Relaxed structures from a DFT study of interstitial Mo in PbS (Fm-3m)

They can include metastable forms and reference structures, such as a clean host or a free molecule. Learned potentials proposed many of the starting structures, and made any amorphous part.

A periodic cell (MoPb27S27), relaxed in HSE06 with forces of up to 0.13 eV/Å left:
55
Lattice="8.9129 0 -8.9129 0 8.9129 -8.9129 8.9129 8.9129 0" pbc="T T T"
S 15.053 14.491 -14.974
S 8.736 8.947 -14.915
Pb 11.857 8.925 -14.888
S 11.996 11.994 -14.834
Pb 14.161 17.12 -14.273
S 14.902 11.977 -11.964
S 8.923 5.976 -11.891
Pb 11.864 5.987 -11.928
Pb 8.884 8.937 -11.865
S 11.902 8.893 -11.853
Pb 14.82 8.912 -11.914
S 8.963 11.939 -11.908
Pb 11.851 11.888 -11.912
Pb 14.788 14.839 -11.899
S 11.874 14.797 -11.822
S 6.033 9.059 -11.608
Pb 14.869 11.999 -9.079
Pb 8.933 5.982 -9.007
S 9.021 8.914 -9.019
S 5.998 11.909 -8.974
Pb 8.929 11.909 -9.002
S 8.99 3.011 -8.95
S 6.005 5.956 -8.944
S 11.936 5.959 -8.859
Pb 5.908 8.921 -8.875
Pb 11.853 8.933 -8.915
S 14.902 8.869 -8.875
S 3.054 8.953 -8.938
S 11.945 11.926 -8.909
Pb 5.94 14.782 -8.931
S 8.966 14.845 -8.938
Pb 11.839 14.852 -8.946
Mo 6.75 0.846 -6.854
S 6.077 2.907 -6.009
Pb 9.011 3.102 -6.036
Pb 11.791 5.943 -5.954
Pb 5.863 5.979 -5.951
S 8.956 6.013 -5.95
Pb 8.796 8.946 -5.962
S 11.506 9.106 -5.99
Pb 5.941 11.803 -6.016
Pb 11.843 11.894 -5.994
S 9.011 11.964 -5.958
Pb 8.89 14.808 -6.017
S 3.012 6.014 -5.918
S 5.729 8.761 -5.811
S 8.954 8.972 -3.065
S 3.014 2.937 -2.963
Pb 5.925 2.954 -3.001
S 5.973 5.989 -2.974
Pb 8.866 5.952 -2.996
Pb 11.8 8.904 -2.957
Pb 8.923 11.939 -3.048
Pb 0.029 0.072 -0.086
Pb 2.982 3.014 -0.081

A periodic cell (MoPb27S27, net moment 2 μB), relaxed in HSE06 with forces of up to 0.12 eV/Å left:
55
Lattice="8.9129 0 -8.9129 0 8.9129 -8.9129 8.9129 8.9129 0" pbc="T T T"
S 15.035 14.561 -15
S 8.661 9.129 -14.871
S 11.96 11.994 -14.823
Pb 14.176 17.126 -14.292
S 8.938 5.987 -11.878
Pb 11.862 5.975 -11.935
S 11.96 8.895 -11.891
Pb 8.893 8.969 -11.884
S 8.974 11.922 -11.85
Pb 11.837 11.889 -11.925
S 14.911 11.998 -11.872
Pb 14.804 14.826 -11.875
S 11.889 14.808 -11.807
S 6.103 9.095 -11.697
Pb 14.786 12.042 -9.105
S 6 5.899 -8.973
Pb 8.937 5.951 -9.006
S 14.806 8.671 -9.009
Pb 0.15 8.908 -9.003
S 3.045 8.934 -8.972
Pb 8.911 11.9 -8.956
Pb 5.916 14.729 -8.952
Pb 11.831 14.848 -8.967
S 9.004 2.995 -8.904
S 11.926 5.96 -8.85
Pb 5.963 8.925 -8.902
S 8.96 8.924 -8.941
Pb 11.855 8.941 -8.922
S 6.03 11.802 -8.857
S 11.954 11.921 -8.898
S 8.955 14.868 -8.921
Mo 6.688 0.9 -7.128
Pb 8.97 3.084 -5.96
Pb 5.876 5.938 -5.955
Pb 11.77 5.906 -5.996
Pb 2.942 8.898 -5.96
Pb 8.833 8.945 -5.987
S 11.58 9.14 -6.018
Pb 5.918 11.809 -6.008
Pb 11.841 11.925 -5.995
Pb 8.887 14.858 -6.022
S 3.017 6.044 -5.892
S 8.959 6.072 -5.938
S 5.736 8.768 -5.902
S 8.996 12.027 -5.925
S 6.049 2.827 -5.836
Pb 0.022 3.033 -3.022
Pb 5.932 2.958 -2.993
S 5.99 6.041 -3.028
Pb 8.877 5.954 -3.002
Pb 5.918 8.889 -3.03
S 8.995 8.948 -2.968
Pb 11.816 8.918 -2.952
S 3.014 2.948 -2.949
Pb 2.939 3 -0.084

A periodic cell (MoPb27S27, charge +1, net moment 3 μB), relaxed in HSE06 with forces of up to 0.10 eV/Å left:
55
Lattice="8.9129 0 -8.9129 0 8.9129 -8.9129 8.9129 8.9129 0" pbc="T T T"
Pb 8.879 11.813 -14.885
S 12.014 11.959 -14.931
S 8.937 8.889 -14.834
Pb 14.819 17.752 -14.849
S 14.673 14.65 -14.692
Mo 13.063 13.467 -13.217
S 14.874 12.014 -11.997
S 9.041 5.918 -11.864
Pb 8.875 8.868 -11.892
S 5.973 9.014 -11.88
Pb 17.787 11.871 -11.879
Pb 8.89 14.84 -11.86
S 11.938 15.092 -11.854
S 11.891 9.019 -11.848
S 8.927 11.831 -11.832
Pb 6.179 6.106 -11.608
Pb 11.606 11.644 -11.609
S 11.959 5.908 -9.059
S 5.925 11.827 -8.998
S 8.897 2.953 -8.885
Pb 8.896 5.915 -8.887
S 2.981 8.89 -8.89
Pb 5.917 8.877 -8.885
S 8.918 8.903 -8.879
Pb 11.869 8.862 -8.9
S 14.87 8.896 -8.907
S 11.856 11.823 -8.943
Pb 14.886 11.821 -8.907
Pb 2.968 11.865 -8.915
Pb 8.869 11.854 -8.879
Pb 5.937 14.825 -8.914
S 8.945 14.835 -8.89
Pb 11.858 14.845 -8.896
Pb 8.896 17.769 -8.918
S 5.964 5.899 -8.773
Pb 11.528 6.117 -6.231
Pb 6.104 11.732 -6.085
S 6.014 2.798 -6.002
S 2.844 5.986 -5.991
Pb 2.936 8.885 -5.981
Pb 2.97 2.973 -5.913
Pb 5.877 5.879 -5.892
S 8.728 5.89 -5.874
S 5.967 8.783 -5.939
Pb 8.854 8.868 -5.943
S 11.915 8.986 -5.934
S 9.023 11.823 -5.915
Pb 8.905 14.818 -5.942
Pb 2.962 0.048 -2.997
Pb 5.916 2.984 -2.979
S 3.024 3.084 -3.033
Pb 2.996 5.921 -3.009
Pb 5.958 8.907 -2.955
S 6.016 6.018 -2.852
S 8.932 8.896 -2.948

A periodic cell (MoPb27S27, charge +5, net moment 1 μB), relaxed in DD-RSH-CAM:
55
Lattice="8.9129 0 -8.9129 0 8.9129 -8.9129 8.9129 8.9129 0" pbc="T T T"
S 8.888 8.917 -14.851
S 11.921 12.201 -14.822
S 14.607 14.64 -14.619
Mo 13.37 13.156 -13.37
S 12.133 14.64 -12.12
S 9.04 5.907 -11.895
Pb 11.87 5.96 -11.872
S 11.889 8.828 -11.889
Pb 8.922 8.887 -11.886
S 5.954 9.118 -11.869
Pb 5.956 11.881 -11.872
S 8.928 11.867 -11.873
S 14.82 12.198 -11.915
Pb 6.249 6.283 -11.579
Pb 11.598 11.552 -11.601
S 11.901 5.898 -9.033
S 8.914 2.955 -8.912
Pb 8.914 5.939 -8.913
Pb 2.948 5.97 -8.895
S 2.976 8.914 -8.941
Pb 5.94 8.887 -8.905
S 8.911 8.887 -8.915
Pb 11.887 8.887 -8.927
S 14.847 8.922 -8.883
S 5.952 11.867 -8.897
Pb 8.912 11.866 -8.916
S 11.876 11.86 -8.931
S 8.916 14.82 -8.91
Pb 8.915 17.814 -8.911
Pb 5.972 2.942 -8.832
S 5.931 5.904 -8.793
Pb 11.581 6.279 -6.244
Pb 6.226 11.552 -6.226
S 2.844 6.083 -6.063
Pb 8.824 2.939 -5.975
Pb 0.017 5.973 -5.965
Pb 5.955 5.959 -5.957
Pb 2.912 8.889 -6
S 11.871 9.115 -5.958
S 8.897 11.861 -5.952
Pb 11.867 11.878 -5.96
Pb 5.926 0.009 -5.923
S 5.937 2.874 -5.938
S 8.787 5.901 -5.926
S 5.939 8.828 -5.936
Pb 8.9 8.885 -5.94
Pb 2.991 0.008 -2.987
S 2.974 2.874 -2.979
S 8.94 8.924 -2.979
Pb 0.081 2.945 -2.943
Pb 8.898 5.973 -2.947
S 6.071 6.085 -2.85
Pb 5.998 8.895 -2.917
Pb 2.937 2.935 -0.09
Pb 5.966 5.972 -0.019

A periodic cell (MoPb27S27, charge +4, net moment 2 μB), relaxed in DD-RSH-CAM:
55
Lattice="8.9129 0 -8.9129 0 8.9129 -8.9129 8.9129 8.9129 0" pbc="T T T"
S 8.886 8.899 -14.829
S 11.877 12.082 -14.844
S 14.638 14.694 -14.623
Mo 13.354 13.149 -13.391
S 12.115 14.685 -12.083
S 9.031 5.908 -11.872
Pb 11.868 5.933 -11.882
S 11.895 8.848 -11.873
Pb 8.909 8.88 -11.88
S 8.933 11.861 -11.856
S 14.834 12.145 -11.882
S 5.957 9.091 -11.848
Pb 6.198 6.227 -11.598
Pb 11.614 11.578 -11.619
S 11.902 5.902 -9.005
S 8.908 2.956 -8.897
Pb 8.899 5.909 -8.909
S 2.974 8.9 -8.918
Pb 5.923 8.88 -8.898
S 8.911 8.88 -8.892
Pb 11.863 8.87 -8.928
S 14.844 8.903 -8.863
Pb 17.806 8.899 -8.91
Pb 8.899 11.847 -8.91
S 5.951 11.854 -8.868
S 11.865 11.852 -8.933
S 8.912 14.818 -8.884
Pb 11.837 14.857 -8.898
Pb 5.938 2.937 -8.847
S 5.928 5.903 -8.775
Pb 11.589 6.222 -6.203
Pb 6.191 11.57 -6.193
S 2.862 6.027 -6.029
Pb 2.899 8.875 -5.991
Pb 8.906 14.86 -5.966
S 5.893 2.908 -5.9
Pb 8.832 2.933 -5.948
Pb 5.917 5.932 -5.931
S 8.79 5.902 -5.899
S 5.934 8.855 -5.913
Pb 8.877 8.87 -5.942
Pb 14.813 8.92 -5.923
S 11.86 9.055 -5.945
S 8.869 11.849 -5.944
Pb 11.876 11.869 -5.929
Pb 0.045 2.935 -2.951
S 2.99 2.9 -2.998
Pb 5.919 2.969 -2.975
S 8.94 8.907 -2.959
Pb 11.881 8.917 -2.987
Pb 8.89 5.959 -2.935
S 6.05 6.068 -2.852
Pb 5.976 8.892 -2.914
Pb 2.937 2.931 -0.06
Pb 5.955 5.957 -0.005

A periodic cell (MoPb27S27, charge +3, net moment 3 μB), relaxed in DD-RSH-CAM with forces of up to 0.12 eV/Å left:
55
Lattice="8.9129 0 -8.9129 0 8.9129 -8.9129 8.9129 8.9129 0" pbc="T T T"
Pb 17.806 14.852 -14.862
S 8.913 8.9 -14.822
Pb 11.842 8.875 -14.842
S 14.935 14.953 -14.699
S 11.796 11.815 -14.631
Mo 13.383 13.382 -13.678
S 14.689 12.163 -11.978
S 12.027 14.579 -11.986
S 9.005 5.907 -11.868
S 11.905 8.725 -11.868
Pb 8.886 8.903 -11.889
Pb 14.847 8.909 -11.851
S 5.948 9.063 -11.85
S 8.811 11.87 -11.883
Pb 11.837 17.782 -11.858
Pb 17.814 11.846 -11.846
Pb 11.679 11.657 -11.661
Pb 6.128 6.134 -11.621
Pb 8.883 5.926 -8.955
Pb 11.852 8.902 -8.952
Pb 5.921 2.968 -8.866
S 8.922 2.959 -8.903
S 11.868 5.965 -8.922
S 2.98 8.912 -8.877
Pb 5.912 8.898 -8.943
S 8.924 8.894 -8.889
S 14.854 8.883 -8.856
S 5.973 11.846 -8.923
Pb 8.904 11.867 -8.942
S 8.912 14.833 -8.881
Pb 11.864 14.826 -8.905
S 5.928 5.901 -8.755
S 11.901 11.898 -8.76
Pb 11.595 6.185 -6.224
Pb 6.196 11.619 -6.216
S 3.022 5.884 -5.954
Pb 8.886 8.898 -5.957
Pb 5.924 0.008 -5.933
Pb 8.883 2.947 -5.943
Pb 2.976 2.98 -5.938
S 5.881 3.029 -5.941
Pb 5.883 5.917 -5.925
S 8.953 5.947 -5.925
S 11.866 8.854 -5.941
S 5.955 8.959 -5.919
S 8.862 11.854 -5.949
Pb 5.925 2.977 -2.98
Pb 2.956 5.899 -2.984
Pb 8.884 5.944 -2.951
S 8.928 8.885 -2.951
S 2.886 2.808 -2.869
S 6.019 6.079 -2.888
Pb 2.91 2.91 -0.011
Pb 5.953 5.963 -0.012
Pb 8.882 8.893 -0.011

A periodic cell (MoPb27S27, charge +2, net moment 4 μB), relaxed in DD-RSH-CAM:
55
Lattice="8.9129 0 -8.9129 0 8.9129 -8.9129 8.9129 8.9129 0" pbc="T T T"
S 11.986 11.991 -14.926
Pb 14.844 17.799 -14.857
S 8.926 8.899 -14.847
S 14.699 14.637 -14.704
Mo 13.185 13.357 -13.216
S 14.913 12.016 -11.969
S 9.012 5.929 -11.878
Pb 8.895 8.89 -11.891
S 5.974 9.015 -11.878
S 11.882 9.009 -11.862
S 11.928 15.017 -11.903
S 8.96 11.851 -11.843
Pb 6.191 6.15 -11.656
Pb 11.615 11.633 -11.618
S 11.901 5.927 -9.006
S 11.854 11.846 -8.961
S 5.936 11.869 -8.988
S 8.909 2.963 -8.903
Pb 8.892 5.924 -8.899
S 2.978 8.893 -8.912
Pb 5.935 8.902 -8.896
S 8.916 8.896 -8.899
Pb 11.876 8.887 -8.909
S 14.863 8.898 -8.913
Pb 14.892 11.841 -8.916
Pb 8.875 11.862 -8.883
S 8.928 14.846 -8.913
Pb 11.862 14.876 -8.923
Pb 8.904 17.802 -8.916
S 5.962 5.928 -8.833
Pb 11.639 6.15 -6.199
Pb 6.106 11.684 -6.11
S 5.997 2.842 -5.987
Pb 8.901 2.923 -5.987
S 2.894 5.997 -5.983
Pb 2.95 8.91 -5.989
S 11.891 8.998 -5.958
Pb 8.932 14.841 -5.951
Pb 2.973 2.983 -5.923
Pb 5.92 5.903 -5.926
S 8.826 5.928 -5.938
S 5.955 8.773 -5.944
Pb 8.881 8.898 -5.948
S 8.999 11.871 -5.931
Pb 2.979 0.031 -2.994
Pb 5.92 2.987 -2.983
S 3.04 3.088 -3.041
Pb 3.001 5.936 -3.008
Pb 8.914 5.965 -2.954
Pb 5.976 8.917 -2.96
S 8.928 8.895 -2.961
Pb 8.912 11.879 -2.981
S 5.995 6.013 -2.896
Pb 2.975 2.964 -0.015
Pb 5.939 5.93 -0.022

A periodic cell (MoPb27S27, charge +1, net moment 5 μB), relaxed in DD-RSH-CAM:
55
Lattice="8.9129 0 -8.9129 0 8.9129 -8.9129 8.9129 8.9129 0" pbc="T T T"
Pb 11.849 8.903 -14.868
Pb 8.906 11.845 -14.853
S 8.923 8.89 -14.825
S 11.898 11.929 -14.828
S 14.869 14.806 -14.842
Mo 13.304 13.531 -13.412
Pb 8.898 8.899 -11.888
Pb 14.841 8.915 -11.876
S 5.95 9.013 -11.854
S 8.854 11.836 -11.86
Pb 17.803 11.858 -11.857
S 14.79 12.011 -11.928
S 8.978 5.917 -11.836
S 11.873 8.838 -11.848
S 11.878 14.818 -11.848
Pb 11.684 11.672 -11.675
Pb 6.168 6.158 -11.64
S 11.923 5.917 -8.987
S 5.941 11.837 -8.952
S 8.907 2.959 -8.894
Pb 8.893 5.922 -8.912
S 2.977 8.886 -8.882
Pb 5.915 8.9 -8.908
S 8.923 8.9 -8.881
Pb 11.866 8.894 -8.931
S 14.869 8.889 -8.894
Pb 17.805 8.894 -8.911
Pb 2.952 11.848 -8.897
S 11.876 11.832 -8.852
Pb 8.905 11.858 -8.899
Pb 14.861 11.855 -8.915
S 8.929 14.843 -8.874
Pb 11.85 14.836 -8.896
S 5.968 5.916 -8.831
Pb 11.574 6.163 -6.229
Pb 6.126 11.673 -6.12
S 5.948 2.896 -5.954
Pb 14.831 8.886 -5.951
Pb 8.911 14.835 -5.954
Pb 2.975 2.967 -5.915
Pb 5.893 5.892 -5.91
S 8.814 5.919 -5.882
S 2.946 5.961 -5.944
S 5.958 8.829 -5.93
Pb 8.873 8.893 -5.939
S 11.884 8.96 -5.923
S 8.957 11.837 -5.926
S 2.939 2.905 -2.95
Pb 5.912 2.981 -2.981
Pb 2.983 5.894 -2.997
Pb 8.884 5.932 -2.952
Pb 11.857 8.887 -2.974
S 5.963 6.014 -2.933
S 8.909 8.891 -2.935
Pb 5.937 5.931 -0.01

A periodic cell (MoPb27S27, net moment 4 μB), relaxed in DD-RSH-CAM:
55
Lattice="8.9129 0 -8.9129 0 8.9129 -8.9129 8.9129 8.9129 0" pbc="T T T"
S 15.033 14.576 -14.969
S 8.94 8.973 -14.781
S 11.94 12.014 -14.846
Pb 14.215 17.173 -14.276
S 8.919 5.958 -11.872
Pb 8.899 8.944 -11.905
S 11.926 8.912 -11.919
S 8.944 11.921 -11.858
Pb 11.848 11.889 -11.915
S 14.875 11.988 -11.919
Pb 14.808 14.811 -11.877
S 11.861 14.815 -11.822
S 6.056 9.095 -11.706
Pb 14.765 11.973 -9.058
Pb 9.019 17.769 -9.056
Pb 11.849 3.013 -8.986
Pb 8.906 5.933 -8.982
S 5.966 5.951 -8.964
S 2.978 8.933 -8.98
S 14.766 8.89 -8.967
Pb 11.842 14.842 -8.963
S 8.941 2.956 -8.899
S 11.904 5.959 -8.881
Pb 5.942 8.918 -8.903
S 8.888 8.911 -8.903
Pb 11.857 8.941 -8.941
S 5.967 11.887 -8.929
Pb 8.869 11.881 -8.94
S 11.895 11.916 -8.927
S 8.948 14.846 -8.932
Mo 6.955 0.894 -7.01
Pb 5.891 5.925 -5.972
Pb 11.798 5.928 -5.98
Pb 2.971 8.909 -5.974
Pb 8.847 8.938 -5.998
S 11.646 9.14 -6.046
Pb 5.929 11.819 -6.002
Pb 11.862 11.914 -5.992
Pb 8.895 14.853 -6.003
S 5.983 2.882 -5.932
Pb 8.998 3.085 -5.918
S 3.032 6.039 -5.915
S 8.977 6.013 -5.933
S 5.863 8.795 -5.897
S 8.959 11.956 -5.933
Pb 0.011 3.021 -3.017
S 2.982 2.973 -2.963
Pb 5.925 2.982 -3.017
Pb 8.881 5.939 -2.998
Pb 2.95 5.968 -3.02
S 5.954 6.012 -2.993
Pb 5.918 8.893 -3.013
S 8.979 8.935 -2.989
Pb 11.813 8.901 -2.959
Pb 5.924 5.919 -0.025

A periodic cell (MoPb27S27), relaxed in DD-RSH-CAM with forces of up to 0.11 eV/Å left:
55
Lattice="8.9129 0 -8.9129 0 8.9129 -8.9129 8.9129 8.9129 0" pbc="T T T"
S 8.924 8.896 -14.854
Pb 14.838 17.7 -14.862
S 12.131 11.984 -14.801
S 14.659 14.571 -14.69
Mo 12.966 13.726 -13.034
S 14.738 12.044 -12.144
S 9.126 5.979 -11.931
Pb 8.894 8.905 -11.92
S 11.972 8.935 -11.922
S 6.011 8.968 -11.92
S 8.813 11.884 -11.889
Pb 17.817 11.914 -11.92
Pb 11.662 11.655 -11.705
S 11.916 15.224 -11.75
Pb 6.204 6.021 -11.598
S 5.974 11.837 -9.091
S 12.033 5.976 -9.02
S 9.017 14.779 -8.951
Pb 8.944 17.795 -8.959
S 8.941 2.927 -8.924
Pb 8.891 5.93 -8.912
S 3.002 8.923 -8.933
Pb 5.94 8.893 -8.909
S 8.923 8.856 -8.9
Pb 11.91 8.911 -8.91
S 14.876 8.891 -8.925
Pb 14.89 11.809 -8.902
Pb 3.003 11.898 -8.896
Pb 8.913 11.859 -8.927
S 11.912 11.882 -8.854
Pb 5.961 14.821 -8.901
Pb 2.964 5.906 -8.816
S 6.008 5.901 -8.752
Pb 11.506 6.014 -6.213
S 6.09 2.723 -6.099
Pb 8.882 2.896 -5.995
S 2.807 6.031 -5.952
S 5.936 8.7 -5.953
Pb 2.976 8.924 -5.975
Pb 8.866 8.901 -5.968
S 11.904 8.924 -5.975
Pb 6.036 11.79 -6.047
S 9.091 11.852 -5.959
Pb 11.87 11.897 -5.951
Pb 5.862 5.868 -5.894
S 8.683 5.919 -5.948
Pb 8.879 14.823 -5.949
Pb 2.958 0.184 -3.003
Pb 5.938 2.984 -2.982
Pb 8.854 5.912 -3.024
Pb 3.02 5.955 -3.001
Pb 5.968 8.922 -2.993
S 8.981 8.934 -2.99
S 2.904 3.074 -2.928
S 6.062 6.056 -2.827

A periodic cell (MoPb27S27, net moment 2 μB), relaxed in DD-RSH-CAM with forces of up to 0.11 eV/Å left:
55
Lattice="8.9129 0 -8.9129 0 8.9129 -8.9129 8.9129 8.9129 0" pbc="T T T"
S 12.011 11.946 -14.969
Pb 8.899 11.824 -14.882
Pb 14.841 17.765 -14.864
S 8.941 8.905 -14.831
S 14.664 14.655 -14.718
Mo 13.022 13.469 -13.324
S 14.863 12.054 -11.981
Pb 8.892 8.886 -11.889
S 5.995 9.028 -11.875
S 11.913 9.016 -11.86
Pb 17.799 11.879 -11.888
Pb 8.912 14.852 -11.858
S 11.976 15.091 -11.877
S 9.041 5.926 -11.843
S 8.942 11.844 -11.821
Pb 6.183 6.115 -11.643
Pb 11.635 11.648 -11.634
S 12.009 5.913 -9.099
S 5.944 11.847 -8.978
S 11.857 11.826 -8.973
S 8.907 2.972 -8.88
Pb 8.921 5.939 -8.888
S 2.991 8.888 -8.898
Pb 5.936 8.899 -8.902
S 8.919 8.919 -8.875
Pb 11.884 8.873 -8.913
S 14.873 8.902 -8.901
Pb 14.9 11.839 -8.928
Pb 8.893 11.868 -8.895
Pb 5.951 14.835 -8.918
S 8.964 14.852 -8.88
Pb 11.873 14.85 -8.915
Pb 8.914 17.801 -8.921
S 6.001 5.918 -8.811
Pb 11.471 6.147 -6.292
Pb 6.116 11.705 -6.078
S 6.023 2.81 -5.992
S 2.848 5.974 -6.003
Pb 2.945 8.893 -5.989
Pb 8.913 14.831 -5.951
Pb 2.986 2.975 -5.943
Pb 5.876 5.893 -5.913
S 5.965 8.786 -5.936
Pb 8.873 8.884 -5.943
S 11.92 8.977 -5.938
S 9.017 11.848 -5.916
S 8.699 5.912 -5.836
S 3.026 3.093 -3.057
Pb 2.987 0.06 -3.003
Pb 5.941 2.994 -2.99
Pb 3.008 5.94 -3.026
Pb 5.979 8.935 -2.956
S 6.039 6.032 -2.879
S 8.954 8.9 -2.95
Pb 2.995 2.963 -0.037

A periodic cell (MoPb27S27, charge +6), relaxed in DD-RSH-CAM:
55
Lattice="8.9129 0 -8.9129 0 8.9129 -8.9129 8.9129 8.9129 0" pbc="T T T"
S 8.892 8.918 -14.843
S 12.068 12.114 -14.676
S 14.622 14.685 -14.636
Mo 13.37 13.329 -13.37
S 14.677 12.123 -12.058
S 12.118 14.685 -12.105
S 9.029 5.941 -11.895
Pb 11.873 5.937 -11.872
S 11.903 8.79 -11.899
Pb 8.937 8.906 -11.879
S 5.96 9.055 -11.866
S 8.861 11.91 -11.881
Pb 5.98 11.869 -11.845
Pb 11.561 11.514 -11.568
Pb 6.295 6.318 -11.534
S 11.904 5.934 -9.02
S 5.945 11.911 -8.964
S 8.914 2.96 -8.912
Pb 2.939 5.968 -8.872
Pb 8.916 5.951 -8.911
S 2.984 8.915 -8.937
Pb 5.945 8.907 -8.89
S 8.912 8.876 -8.915
Pb 11.883 8.901 -8.937
S 14.84 8.92 -8.888
Pb 8.912 11.882 -8.915
S 11.884 11.901 -8.865
S 8.916 14.82 -8.909
Pb 8.913 17.815 -8.913
Pb 5.986 2.92 -8.829
S 5.931 5.938 -8.804
Pb 11.532 6.311 -6.292
Pb 6.261 11.513 -6.263
S 2.851 6.055 -6.056
Pb 5.954 0.027 -5.954
S 5.994 2.866 -5.996
Pb 8.822 2.92 -5.988
Pb 5.953 5.937 -5.955
Pb 0.041 5.97 -5.972
Pb 2.917 8.84 -5.995
S 11.867 9.041 -5.961
Pb 11.843 11.857 -5.985
S 8.8 5.937 -5.925
S 5.928 8.79 -5.922
Pb 8.89 8.901 -5.944
S 8.962 11.902 -5.944
Pb 2.959 0.026 -2.961
S 8.935 8.923 -2.986
Pb 0.085 2.923 -2.93
S 2.916 2.866 -2.922
Pb 8.869 5.975 -2.945
S 6.065 6.069 -2.856
Pb 5.99 8.851 -2.925
Pb 2.923 2.918 -0.092
Pb 5.971 5.974 -0.048

A periodic cell (MoPb27S27, charge +2), relaxed in DD-RSH-CAM with forces of up to 0.11 eV/Å left:
55
Lattice="8.9129 0 -8.9129 0 8.9129 -8.9129 8.9129 8.9129 0" pbc="T T T"
Pb 8.887 11.828 -14.874
Pb 14.875 17.774 -14.884
S 8.934 8.904 -14.846
S 12.052 12.033 -14.773
S 14.61 14.439 -14.62
Mo 12.961 13.327 -12.993
S 14.739 12.081 -12.037
Pb 8.914 2.988 -11.888
S 9.042 5.971 -11.888
S 11.934 8.831 -11.898
Pb 8.88 8.903 -11.881
S 5.987 9.047 -11.912
S 8.809 11.902 -11.867
Pb 6.21 6.176 -11.764
S 11.877 14.966 -11.833
Pb 11.538 11.468 -11.566
S 11.912 5.961 -8.999
S 5.949 11.869 -9.048
S 8.913 2.948 -8.908
Pb 11.888 2.982 -8.914
Pb 8.887 5.93 -8.895
S 2.982 8.906 -8.927
Pb 5.937 8.882 -8.901
S 8.904 8.883 -8.894
Pb 11.872 8.898 -8.895
S 14.852 8.906 -8.925
Pb 14.868 11.828 -8.889
Pb 8.885 11.863 -8.89
Pb 5.956 14.838 -8.888
S 8.95 14.805 -8.93
Pb 11.865 14.82 -8.86
S 5.96 5.916 -8.849
S 11.874 11.884 -8.836
Pb 11.734 6.182 -6.204
S 6.059 2.717 -6.056
Pb 6.106 11.73 -6.116
Pb 5.961 5.889 -5.963
S 2.803 6.054 -5.971
Pb 2.942 8.887 -5.968
S 11.921 9.017 -5.966
Pb 8.883 14.837 -5.955
Pb 2.959 2.98 -5.927
S 8.837 5.92 -5.943
S 5.947 8.669 -5.945
Pb 8.879 8.882 -5.947
S 9.05 11.871 -5.947
Pb 5.918 2.991 -2.976
Pb 3.021 5.897 -3.024
Pb 8.863 5.914 -2.952
Pb 5.956 8.894 -2.953
S 8.951 8.919 -2.974
Pb 2.924 0.081 -2.944
S 2.908 2.976 -2.921
S 6.004 6.086 -2.806
Pb 8.919 8.908 -0.017

A periodic cell (MoPb27S27, charge +2, net moment 2 μB), relaxed in DD-RSH-CAM:
55
Lattice="8.9129 0 -8.9129 0 8.9129 -8.9129 8.9129 8.9129 0" pbc="T T T"
S 12.099 11.836 -14.908
Pb 14.852 17.755 -14.873
S 8.932 8.905 -14.831
S 14.712 14.595 -14.681
Mo 13.024 13.425 -13.303
S 14.73 12.147 -12.055
S 9.057 5.907 -11.867
Pb 8.863 8.889 -11.89
S 11.892 8.99 -11.862
S 5.962 9.063 -11.875
S 8.876 11.85 -11.838
S 12.046 14.997 -11.782
Pb 6.175 6.133 -11.659
Pb 11.576 11.63 -11.616
S 11.853 11.848 -8.954
S 5.913 11.853 -9.005
S 8.898 2.963 -8.892
Pb 8.844 5.933 -8.923
S 11.915 5.934 -8.872
S 2.984 8.9 -8.891
Pb 5.91 8.89 -8.906
S 8.91 8.91 -8.883
Pb 11.851 8.893 -8.918
S 14.863 8.898 -8.888
Pb 14.888 11.83 -8.893
Pb 2.962 11.856 -8.912
Pb 8.864 11.864 -8.896
Pb 5.929 14.839 -8.91
S 8.94 14.834 -8.882
Pb 11.841 14.853 -8.893
S 5.95 5.905 -8.79
Pb 11.548 6.164 -6.221
Pb 6.147 11.699 -6.109
S 6.035 2.788 -6.015
Pb 8.871 2.897 -5.987
Pb 2.97 8.87 -5.959
Pb 2.963 2.985 -5.915
S 2.921 5.884 -5.877
Pb 5.901 5.893 -5.924
S 8.844 5.95 -5.906
S 5.946 8.74 -5.92
S 11.877 8.845 -5.949
Pb 8.848 8.895 -5.947
S 9.057 11.872 -5.905
Pb 8.89 14.817 -5.95
Pb 2.961 0.021 -2.981
Pb 0.012 2.964 -2.966
S 2.96 3.044 -3.018
Pb 5.92 2.983 -2.967
Pb 2.968 5.923 -3.007
Pb 8.869 5.956 -2.957
Pb 5.952 8.895 -2.961
S 8.945 8.899 -2.953
S 6.019 6.07 -2.863
Pb 8.888 8.879 -0.012

A periodic cell (MoPb27S27, charge +2, net moment 4 μB), relaxed in DD-RSH-CAM:
55
Lattice="8.9129 0 -8.9129 0 8.9129 -8.9129 8.9129 8.9129 0" pbc="T T T"
S 11.975 11.906 -14.952
Pb 8.88 11.821 -14.883
S 8.935 8.904 -14.82
S 14.671 14.619 -14.702
Mo 13.098 13.333 -13.274
Pb 8.871 8.874 -11.885
Pb 14.873 8.927 -11.867
S 5.972 9.037 -11.853
Pb 17.786 11.882 -11.882
S 14.879 12.052 -11.935
S 11.965 15.005 -11.868
S 9.02 5.908 -11.822
S 11.884 8.989 -11.843
S 8.934 11.827 -11.805
Pb 6.157 6.13 -11.681
Pb 11.594 11.618 -11.601
S 11.946 5.906 -9.028
S 11.852 11.83 -8.954
S 5.933 11.864 -8.96
S 8.903 2.956 -8.869
Pb 8.867 5.917 -8.907
S 2.984 8.873 -8.884
Pb 5.916 8.892 -8.906
S 8.929 8.892 -8.867
Pb 11.862 8.873 -8.912
S 14.866 8.899 -8.885
Pb 14.879 11.843 -8.923
Pb 2.964 11.852 -8.929
Pb 8.861 11.852 -8.876
S 8.958 14.837 -8.868
Pb 11.845 14.857 -8.914
Pb 8.891 17.796 -8.908
S 5.994 5.923 -8.825
Pb 11.586 6.136 -6.222
Pb 6.106 11.669 -6.112
S 5.989 2.825 -5.965
S 2.873 5.956 -5.968
Pb 2.933 8.891 -5.985
Pb 8.928 14.833 -5.962
Pb 2.963 2.973 -5.91
Pb 5.9 5.89 -5.922
S 8.766 5.929 -5.878
S 5.948 8.755 -5.916
Pb 8.856 8.882 -5.933
Pb 14.83 8.884 -5.945
S 11.897 8.961 -5.927
S 8.993 11.877 -5.899
Pb 5.902 2.988 -2.996
S 3.029 3.073 -3.044
Pb 2.98 5.92 -3.011
Pb 11.879 8.932 -2.994
S 6.017 6.045 -2.88
Pb 8.894 5.957 -2.95
S 8.938 8.883 -2.933
Pb 5.922 5.928 -0.009
